GGA-PBEsol predicts that Hf<sub>2</sub>TaGe<sub>6</sub> in C222 has a density of states within about 0.2 eV of the Fermi level of 0.284 states/eV per atom.
HSE gives Al<sub>5</sub>AsSe<sub>4</sub> in Immm a volume of 19.4 Å³ per atom.
rSCAN gives SiGe in P4<sub>3</sub>22 a computed band gap of 0.61 eV. When Si0.5Ge0.5 (alloy, amorphous) is measured, the optical gap is 1.45 eV (film, hydrogenated a-Si,Ge:H, about 50 at.% Ge, glow discharge, Tauc plot).
HSE gives alpha-Pt<sub>2</sub>Si (uniaxial strain ∥ [110]: +1%) a computed band gap of 0.00 eV.
rVV10 gives MnIrO<sub>4</sub> in P2/m (+1% biaxial strain parallel to (100)) a computed band gap of 0.00 eV.
GGA-PBEsol predicts that FeMnS<sub>3</sub> in P2<sub>1</sub>/m has an energy of formation of -0.58 eV per atom.
evGW0@r2SCAN predicts that C<sub>9</sub>H<sub>11</sub>NO<sub>3</sub> in P1 has a computed band gap of 6.30 eV.
MN15-L gives ZnSnBi2 in P4/mmm (remark: doubtful) a density of states within about 0.2 eV of the Fermi level of 0.544 states/eV per atom and a mean Fermi velocity of 9.098 10⁵ m/s.
GGA-PBEsol predicts that U<sub>3</sub>O<sub>8</sub> in Cmmm has a largest spin moment on one atom of 0.598 μB.
GGA-PBEsol gives Ru5Ge in Cmmm (on the lattice of Ni5Ge) a mean distance to the nearest neighbour of 2.440 Å and a mean distance from the Ru site to its 12 nearest neighbours of 2.475 Å.
optPBE-vdW predicts that BaNdPt<sub>4</sub> in F-43m has a volume of 21.0 Å³ per atom.
GGA-PBEsol predicts that triclinic CaGe<sub>2</sub>O<sub>5</sub> (-0.75% biaxial strain parallel to (001)) has a volume of 11.3 Å³ per atom. As measured, unstrained CaGe2O5 (P-1) has a volume of 11.35 Å³/atom (diffraction).